Task: estimate the CHGNet 0.3.0+D3(BJ) (machine-learned potential) result for monoclinic K6Si2O7 (P21/c) ((100) in-plane biaxial strain of +1.5%).
Answer: E(ε) − E(0) 1.601 meV atom⁻¹ and direction-averaged in-plane stress σip (positive for tension) 0.988 GPa

As measured, unstrained SiO2 (C2221) has a volume of 15.08 Å³/atom (diffraction).
Task: estimate the non-SCC DFTB (tight binding) result for orthorhombic tridymite (silicon dioxide) (C2221) (+1.6% [100] uniaxial strain).
Answer: atomic volume 14.2 Å³/atom

Q: What does r2SCAN give for hexagonal MoSTe (P63mc)?
A: The calculated E_gap is 0.45 eV.

Q: What does PBE give for tetragonal PbSnSeTe (P4/mmm) ((001) in-plane biaxial strain of +3.6%)?
A: The E(ε) − E(0) is 25.38 meV atom⁻¹ and the direction-averaged in-plane stress σip (positive for tension) is 3.310 GPa.

Q: What does HSE06@PBE give for rhombohedral Al5BN6 (R3)?
A: The calculated E_gap is 5.87 eV.

Q: What does PBE0@PBE give for monoclinic ZrSnS2Se2 (C2) (-1.5% [010] uniaxial strain)?
A: The calculated E_gap is 2.78 eV.

Q: What does PBE give for C54-titanium disilicide ((001) in-plane biaxial strain of -1%)?
A: The DOS within ~0.2 eV of EF is 0.371 states/eV per atom, the E(ε) − E(0) is 3.243 meV atom⁻¹ and the direction-averaged in-plane stress σip (positive for tension) is -3.467 GPa.

Task: estimate the PBE result for rhombohedral SrAl2ZrO6 (R32) (under 12 GPa) (remark: doubtful).
Answer: harmonic mean of the directional hole effective masses 1.938 m_e

Q: What does PBE give for orthorhombic TiTa2Si6 (C222)?
A: The largest Si–ligand distance in the first coordination shell is 2.848 Å.

Task: estimate the PBE result for ZrRuN2 (R-3m) (-2% biaxial strain in the (0001) plane).
Answer: strain along the (0001) plane normal 1.654 %

Task: estimate the PBEsol result for orthorhombic HfSi3O8 (Fmm2) (using the GeSi3O8 cell parameters).
Answer: mean nearest-neighbour distance 1.606 Å and average distance from the Hf site to its 4 nearest neighbors 1.888 Å

Q: What does PBE give for tetragonal LaBiAl2O6 (P4/nbm)?
A: The harmonic mean of the directional hole effective masses is 1.032 m_e.

Q: What does PBE give for orthorhombic Pb3Hf3N8 (Imm2)?
A: The isotropic shear modulus μ (Hill approximation) is 66.22 GPa, the VRH Young's modulus is 173.2 GPa, the ν_VRH is 0.307, the polycrystalline longitudinal elastic wave velocity vl is 4.831 km s⁻¹, the shear sound speed (polycrystalline) is 2.547 km s⁻¹ and the θD^el is 345.7 K.

Task: estimate the PET-OMat-S (machine-learned potential) result for tetragonal Ta3VO10 (P4mm) (remark: without LO-TO splitting).
Answer: ω_max(Γ) 1037 cm^-1

Task: estimate the PBEsol result for monoclinic BaSrSb4O12 (P2/m) (+1.5% [100] uniaxial strain).
Answer: E(ε) − E(0) 1.495 meV atom⁻¹ and σ (uniaxial, tension positive) 2.207 GPa

Task: estimate the optB88-vdW result for IrCoGe (P63/mmc) (at 12 GPa).
Answer: DOS within ~0.2 eV of EF 0.654 states/eV per atom

Q: What does PBE+D3(BJ) give for Mo2TeS3 (Cm) (+2% uniaxial strain along [001])?
A: The me* is 0.61 m_e.

Q: What does PBEsol give for VNbO4 (Cmmm) (+1.2% biaxial strain in the (001) plane)?
A: The largest Nb–ligand distance in the first coordination shell is 2.013 Å and the strain along the (001) plane normal is -1.055 %.

Q: What does HSE06 give for ScAlN2 (P4/mmm) (+3% biaxial strain in the (100) plane, other dimensions held)?
A: The calculated Eg (direct) is 1.833 eV.

Q: What does CHGNet 0.3.0 (machine-learned potential) give for monoclinic In2AlAsSb2 (Pm) ((010) in-plane biaxial strain of +1%)?
A: The E(ε) − E(0) is 0.568 meV atom⁻¹ and the direction-averaged in-plane stress σip (positive for tension) is 0.258 GPa.

Q: What does WC give for CuPt-ordered Ga2PAs (remark: without LO-TO splitting)?
A: The ω_max(Γ) is 357 cm^-1.

Task: estimate the LDA (VWN) result for hexagonal mercuric sulfide (P63/mmc) (remark: doubtful: it includes the strain energy of another functional's geometry).
Answer: energy per atom referenced to the P3221 structure 182.9 meV atom⁻¹

Task: estimate the SCAN result for rhombohedral Ba2STe (R-3m) (using the Eu2STe cell parameters).
Answer: calculated Eg (direct) 1.220 eV

Q: What does PBEsol give for orthorhombic TaNb4N5 (Amm2)?
A: The formation enthalpy is -1.37 eV atom⁻¹.